Calculated properties

HfC [Fm-3m] (on the lattice of NbC) was studied in DFT (PBE), where its DOS within ~0.2 eV of E_F equals 0.137 states/eV per atom, its polycrystalline shear modulus in the Voigt-Reuss-Hill approximation equals 231.6 GPa, its modulus of elasticity (Hill average) equals 572.9 GPa, its elastic modulus C11 equals 783.0 GPa, its elastic modulus C12 equals 152.3 GPa and its elastic modulus C44 equals 188.1 GPa. In experiments on unstrained HfC (B1 NaCl, Fm-3m), the C12 is 114 GPa (298 K). In experiments on unstrained HfC (Fm-3m), the shear modulus is 186 GPa (average shear modulus), the C11 is 500 GPa and the C44 is 180 GPa. In experiments on unstrained HfC (rock salt, Fm-3m), the Young's modulus is 424 GPa.
Sn3ZrSe6Te2 [#6] was studied in r2SCAN+rVV10, where its theoretical energy band gap equals 0.0 eV.
Within DFT (PBEsol), Bi2Ga2AlN5 [I-4m2] is found to have a theoretical energy band gap of 0.0 eV.
NiAs-type chromium arsenide was studied in DFT (PBE), where its net magnetization equals 1.1 μB/atom. Experimentally, CrAs (zincblende, F-43m) has a saturation moment per atom of 1.5 μB (film, 300 K, epitaxial on GaAs(001), field in plane, SQUID magnetometry).
AuO2 [Cmcm] (on the lattice of CuO2) was studied in vdW-DF, where its DOS within ~0.2 eV of E_F equals 0.523 states/eV per atom.
Within PET-OMat-S (machine-learned potential), Bi2RuAlO6 [#148] is found to have a polycrystalline shear modulus in the Voigt-Reuss-Hill approximation of 60.38 GPa, a modulus of elasticity (Hill average) of 157.0 GPa, a ν_VRH of 0.300, a polycrystalline P-wave velocity of 4.865 km s⁻¹, a transverse sound velocity v_t of the polycrystalline aggregate of 2.599 km s⁻¹ and an elastic-constant Debye temperature T_D of 378.3 K.
SiGe [P3m1] (+0.8% biaxial strain in the (0001) plane) was studied in DFT (PBEsol), where its frequency of the lowest Γ-point optical mode (negative values denote imaginary frequencies) equals 53.54 1/cm.
cadmium tetraphosphide [#14] was studied in AM05, where its theoretical energy band gap equals 0.4 eV. As measured, it has a band gap of 1.0 eV (monoclinic).